ordered ZnS$_{0.5}$Te$_{0.5}$ (P3m1, trigonal) by PET-OMat-S+D3(BJ) (machine-learned potential) => Hill-averaged shear modulus G$_H$ 22.47 GPa, Hill Young's modulus E$_H$ 59.86 GPa, elastic stiffness c11 93.43 GPa, elastic stiffness c12 48.90 GPa, elastic stiffness c13 33.64 GPa, elastic stiffness c33 115.4 GPa
ordered GaSb$_{0.25}$As$_{0.5}$P$_{0.25}$ (P-42m, tetragonal) by PET-OMAD-S+D3(BJ) (machine-learned potential) => Hill-averaged shear modulus G$_H$ 37.46 GPa, Hill Young's modulus E$_H$ 94.93 GPa, elastic stiffness c11 101.2 GPa, elastic stiffness c12 50.52 GPa, elastic stiffness c13 51.75 GPa, elastic stiffness c33 101.4 GPa
Sr6GeN2S (P4/mmm) by PET-MAD-S 1.6 (machine-learned potential) => Hill-averaged shear modulus G$_H$ 27.76 GPa, Hill Young's modulus E$_H$ 70.10 GPa, elastic stiffness c11 97.15 GPa, elastic stiffness c12 28.71 GPa, elastic stiffness c13 23.42 GPa, elastic stiffness c33 98.11 GPa
antifluorite Mg2Ge (Fm-3m) by MACE-MPA-0 (machine-learned potential) => Hill-averaged shear modulus G$_H$ 33.49 GPa, Hill Young's modulus E$_H$ 82.53 GPa, elastic stiffness c11 99.36 GPa, elastic stiffness c12 27.36 GPa, elastic stiffness c44 31.91 GPa, Poisson's ratio ν$_H$ in the Hill approximation 0.232; vs experiment: shear modulus = 46.9 GPa (single crystal, isotropic average of measured single-crystal elastic constants), C11 = 118 GPa (single crystal, 298 K, adiabatic), C12 = 23 GPa (single crystal, 298 K, adiabatic), C44 = 46.5 GPa (sound velocities)
ordered Sn$_{0.5}$Si$_{0.5}$C (R3m, rhombohedral) by PET-MAD-S 1.6+D3(BJ) (machine-learned potential) => Hill-averaged shear modulus G$_H$ 120.5 GPa, Hill Young's modulus E$_H$ 294.2 GPa, elastic stiffness c11 350.2 GPa, elastic stiffness c12 93.62 GPa, elastic stiffness c13 66.63 GPa, elastic stiffness c33 428.6 GPa
MoHfN$_2$ (P-3m1, trigonal) by GGA-PBE => Hill-averaged shear modulus G$_H$ 189.9 GPa, Hill Young's modulus E$_H$ 466.1 GPa, elastic stiffness c11 465.7 GPa, elastic stiffness c12 151.1 GPa, elastic stiffness c13 173.7 GPa, elastic stiffness c33 677.3 GPa
TaScLiS$_4$ (P2/m, monoclinic) by SevenNet-l3i5 (machine-learned potential) => Hill-averaged shear modulus G$_H$ 22.37 GPa, Hill Young's modulus E$_H$ 57.10 GPa, Poisson's ratio ν$_H$ in the Hill approximation 0.276, v$_L$ (polycrystal) 4.050 km/s, speed of sound (shear waves, polycrystal) 2.252 km/s, Debye temperature from elastic wave velocities 277.8 K
Si$_3$Ge$_8$C (Pm, monoclinic) by GFN1-xTB (tight binding) => Hill-averaged shear modulus G$_H$ 32.57 GPa, Hill Young's modulus E$_H$ 86.25 GPa, Poisson's ratio ν$_H$ in the Hill approximation 0.324, Vickers hardness H$_V$ from an empirical formula 4.918 GPa, v$_L$ (polycrystal) 5.334 km/s, speed of sound (shear waves, polycrystal) 2.721 km/s
AlInO$_3$ (R32, rhombohedral) by GGA-PBE => Hill-averaged shear modulus G$_H$ 84.42 GPa, Hill Young's modulus E$_H$ 220.1 GPa, elastic stiffness c11 331.1 GPa, elastic stiffness c12 157.4 GPa, elastic stiffness c13 108.8 GPa
HfGeO$_4$ (P-42$_1$m, tetragonal) by MACE-MPA-0 (machine-learned potential) => Hill-averaged shear modulus G$_H$ 99.79 GPa, Hill Young's modulus E$_H$ 254.2 GPa, elastic stiffness c11 239.9 GPa, elastic stiffness c12 153.2 GPa, elastic stiffness c13 129.7 GPa, elastic stiffness c33 408.2 GPa
Ag$_9$InSbBi (P3m1, trigonal) by PET-OMAD-S (machine-learned potential) => Hill-averaged shear modulus G$_H$ 22.07 GPa, Hill Young's modulus E$_H$ 61.30 GPa, elastic stiffness c11 123.9 GPa, elastic stiffness c12 77.15 GPa, elastic stiffness c13 72.91 GPa, elastic stiffness c33 132.1 GPa
ordered W$_{0.25}$Mo$_{0.75}$S$_2$ (P-6m2, hexagonal) by PET-OMat-S+D3(BJ) (machine-learned potential) => Hill-averaged shear modulus G$_H$ 36.84 GPa, Hill Young's modulus E$_H$ 91.41 GPa, elastic stiffness c11 217.7 GPa, elastic stiffness c12 53.46 GPa, elastic stiffness c13 11.00 GPa, elastic stiffness c33 59.10 GPa
Zn$_8$AgV$_3$ (P4/mmm, tetragonal) by MACE-MPA-0 (machine-learned potential) => Hill-averaged shear modulus G$_H$ 55.23 GPa, Hill Young's modulus E$_H$ 142.8 GPa, elastic stiffness c11 157.3 GPa, elastic stiffness c12 92.43 GPa, elastic stiffness c13 95.47 GPa, elastic stiffness c33 149.9 GPa
CrWO$_6$ (P4/mmm, tetragonal) by PET-OMat-S (machine-learned potential) => Hill-averaged shear modulus G$_H$ 98.56 GPa, Hill Young's modulus E$_H$ 239.9 GPa, elastic stiffness c11 441.5 GPa, elastic stiffness c12 15.33 GPa, elastic stiffness c13 0.77 GPa, elastic stiffness c33 361.6 GPa
ordered W$_{0.25}$Mo$_{0.75}$ (P2/m, monoclinic) by SevenNet-l3i5 (machine-learned potential) => Hill-averaged shear modulus G$_H$ 53.67 GPa, Hill Young's modulus E$_H$ 151.3 GPa, Poisson's ratio ν$_H$ in the Hill approximation 0.410, v$_L$ (polycrystal) 5.361 km/s, speed of sound (shear waves, polycrystal) 2.095 km/s, Debye temperature from elastic wave velocities 280.5 K
rutile GeO$_2$ (P4$_2$/mnm, tetragonal), cell parameters taken from VO$_2$ by GGA-PBEsol => Hill-averaged shear modulus G$_H$ 122.9 GPa, Hill Young's modulus E$_H$ 303.8 GPa, elastic stiffness c11 231.1 GPa, elastic stiffness c12 120.1 GPa, elastic stiffness c13 147.5 GPa; vs experiment: unstrained GeO2 (P42/mnm): C11 = 337.2 GPa (single crystal, ultrasonics), C12 = 188.2 GPa (single crystal, ultrasonics); unstrained GeO2 (rutile structure, P42/mnm): shear modulus = 150.8 GPa (298 K, isotropic average), C13 = 187.4 GPa (298 K); unstrained GeO2 (tetragonal, P42/mnm): Young's modulus = 378 GPa
Sc$_2$Ba$_3$O$_6$ (I4/mmm, tetragonal) by MACE-MPA-0 (machine-learned potential) => Hill-averaged shear modulus G$_H$ 42.83 GPa, Hill Young's modulus E$_H$ 111.6 GPa, elastic stiffness c11 138.0 GPa, elastic stiffness c12 89.55 GPa, elastic stiffness c13 58.81 GPa, elastic stiffness c33 158.2 GPa
GaRhZr$_2$ (Pmmm, orthorhombic) by PET-OMat-S (machine-learned potential) (remark: doubtful: it relaxed to a cell whose proportions differ from the given one's by over 8%) => Hill-averaged shear modulus G$_H$ 20.23 GPa, Hill Young's modulus E$_H$ 57.57 GPa, Poisson's ratio ν$_H$ in the Hill approximation 0.423, v$_L$ (polycrystal) 4.348 km/s, speed of sound (shear waves, polycrystal) 1.588 km/s, Debye temperature from elastic wave velocities 203.5 K
Y$_2$Si$_2$O$_7$ (P2$_1$/m, monoclinic) by r2SCAN+rVV10 => Hill-averaged shear modulus G$_H$ 63.44 GPa, Hill Young's modulus E$_H$ 161.4 GPa, Poisson's ratio ν$_H$ in the Hill approximation 0.272, v$_L$ (polycrystal) 7.022 km/s, speed of sound (shear waves, polycrystal) 3.931 km/s; vs experiment: Y2Si2O7 (C2/m): shear modulus = 65 GPa, Poisson's ratio = 0.32; Y2Si2O7 (beta (type C), C2/m): Young's modulus = 188 GPa (ceramic, 300 K, nanoindentation)
GaSc$_2$YN$_4$ (I4/mmm, tetragonal) by PET-OMAD-S (machine-learned potential) => Hill-averaged shear modulus G$_H$ 119.2 GPa, Hill Young's modulus E$_H$ 295.0 GPa, elastic stiffness c11 328.2 GPa, elastic stiffness c12 79.02 GPa, elastic stiffness c13 123.9 GPa, elastic stiffness c33 388.0 GPa
HgCd$_2$Se$_3$ (P3m1, trigonal) by DFT-LDA (remark: doubtful) => Hill-averaged shear modulus G$_H$ 14.45 GPa, Hill Young's modulus E$_H$ 39.94 GPa, elastic stiffness c11 80.83 GPa, elastic stiffness c12 47.64 GPa, elastic stiffness c13 41.14 GPa, elastic stiffness c33 85.80 GPa
Ta$_3$As$_5$ (Pmmm, orthorhombic) by PET-OMat-S (machine-learned potential) => Hill-averaged shear modulus G$_H$ 52.25 GPa, Hill Young's modulus E$_H$ 139.2 GPa, Poisson's ratio ν$_H$ in the Hill approximation 0.332, v$_L$ (polycrystal) 4.333 km/s, speed of sound (shear waves, polycrystal) 2.173 km/s, Debye temperature from elastic wave velocities 281.1 K
ZrTaW2Mo4 (R-3m) by PET-OMat-S (machine-learned potential) => Hill-averaged shear modulus G$_H$ 84.50 GPa, Hill Young's modulus E$_H$ 225.5 GPa, elastic stiffness c11 335.9 GPa, elastic stiffness c12 169.0 GPa, elastic stiffness c13 177.7 GPa, elastic stiffness c33 319.3 GPa
PbTiSr$_2$O$_6$ (P4/mmm, tetragonal) by SevenNet-0 (machine-learned potential) => Hill-averaged shear modulus G$_H$ 74.96 GPa, Hill Young's modulus E$_H$ 188.7 GPa, elastic stiffness c11 249.0 GPa, elastic stiffness c12 67.97 GPa, elastic stiffness c13 70.28 GPa, elastic stiffness c33 257.1 GPa